{"formula": "Pt₂NiCu₉", "sg": "P4/mmm", "xc": "DFT (LDA)", "E_f [eV/atom]": -0.07}
{"formula": "ordered CuI₀.₂₅Br₀.₇₅", "sg": "P4̄3m", "xc": "PET-MAD-S 1.6 (machine-learned potential)", "E_f [eV/atom]": -0.39}
{"formula": "Zn₄ZrSnSiGeN₈", "sg": "P1", "xc": "PET-MAD-S 1.6+D3(BJ) (machine-learned potential)", "E_f [eV/atom]": -0.67}
{"formula": "CrPt₃Se₈", "sg": "P2/m", "case": "two-dimensional (2D) nanosheet, thickness 1 layer", "xc": "PET-OMat-S (machine-learned potential)", "remark": "doubtful: it includes the strain energy of another functional's geometry", "E_f [eV/atom]": -0.39}
{"formula": "LaAl₂Ge₂", "sg": "P3̄m1", "xc": "DFT-PBE", "E_f [eV/atom]": -0.47}
{"formula": "TiTaO₄", "sg": "I4₁md", "xc": "BLYP", "remark": "doubtful: it includes the strain energy of another functional's geometry", "E_f [eV/atom]": -3.03}
{"formula": "CoAg", "sg": "P-6m2", "xc": "optB86b-vdW", "remark": "doubtful: it includes the strain energy of another functional's geometry", "E_f [eV/atom]": 0.46}
{"formula": "ordered ZnS₀.₆Se₀.₄", "sg": "R3m", "xc": "PET-MAD-S 1.6 (machine-learned potential)", "E_f [eV/atom]": -0.95}
{"formula": "GaAlO₃", "sg": "Pmn2₁", "xc": "DFT (r2SCAN)", "remark": "doubtful: it includes the strain energy of another functional's geometry", "E_f [eV/atom]": -2.48}
{"formula": "ordered RuP₀.₅Sb₀.₅", "sg": "Pmn2₁", "xc": "DFT-PBEsol", "remark": "doubtful: it includes the strain energy of another functional's geometry", "E_f [eV/atom]": -0.22}
{"formula": "SnGeSb₄Se₄Te₄", "sg": "Cm", "xc": "SevenNet-l3i5 (machine-learned potential)", "remark": "doubtful: it includes the strain energy of another functional's geometry", "E_f [eV/atom]": -0.18}
{"formula": "TlAlBr₄", "sg": "C2/m", "xc": "rev-vdW-DF2", "E_f [eV/atom]": -1.21}
{"formula": "WMo3SeTe7", "sg": "Pm", "case": "sheet, 1 layer", "xc": "PET-OMat-S (machine-learned potential)", "remark": "doubtful: it includes the strain energy of another functional's geometry", "E_f [eV/atom]": -0.23}
{"formula": "Sn3Si2Ge3", "sg": "Cm", "xc": "DFT-PBEsol", "remark": "doubtful: it includes the strain energy of another functional's geometry", "E_f [eV/atom]": 0.14}
{"formula": "NiAs-type SnCu", "sg": "P63/mmc", "xc": "DFT-PBEsol", "E_f [eV/atom]": -0.07}
{"formula": "tantalum disulfide", "sg": "R3̄m", "case": "two-dimensional (2D) nanosheet, thickness 1 layer", "xc": "MACE-MPA-0 (machine-learned potential)", "remark": "doubtful: it includes the strain energy of another functional's geometry", "E_f [eV/atom]": -1.03}
{"formula": "CdI2-type hafnium diselenide", "case": "two-dimensional (2D) nanosheet, thickness 1 layer", "xc": "DFT (LDA)", "E_f [eV/atom]": -1.28}
{"formula": "YSc₂AlN₄", "sg": "P2/m", "xc": "vdW-DF-cx", "E_f [eV/atom]": -1.97}
{"formula": "Sn₃S₄Se₂", "sg": "C2/m", "case": "two-dimensional (2D) nanosheet, thickness 1 layer", "xc": "DFT-PBE", "remark": "doubtful: it includes the strain energy of another functional's geometry", "E_f [eV/atom]": -0.35}
{"formula": "VCoSi", "sg": "Pnma", "xc": "RPBE", "remark": "doubtful: it includes the strain energy of another functional's geometry", "E_f [eV/atom]": -0.53}
{"formula": "titanium dioxide", "sg": "Pnma", "xc": "DFT-PBE", "E_f [eV/atom]": -3.04, "expt.": "TiO2 (rutile, P42/mnm): formation enthalpy -912.7 kJ/mol (298 K)"}
{"formula": "C49 TiSi2", "sg": "Cmcm", "xc": "DFT (LDA)", "E_f [eV/atom]": -0.68, "expt.": "TiSi2 (Fddd): formation enthalpy -171 kJ/mol (solute-solvent drop calorimetry)"}
{"formula": "t-zirconia", "xc": "DFT (LDA)", "remark": "doubtful: it includes the strain energy of another functional's geometry", "E_f [eV/atom]": -3.85, "expt.": "ZrO2 (phase not stated): formation enthalpy -1100 kJ/mol (293 K)"}
{"formula": "HfMoO₅", "sg": "Cm", "xc": "DFT-PBEsol", "E_f [eV/atom]": -2.55}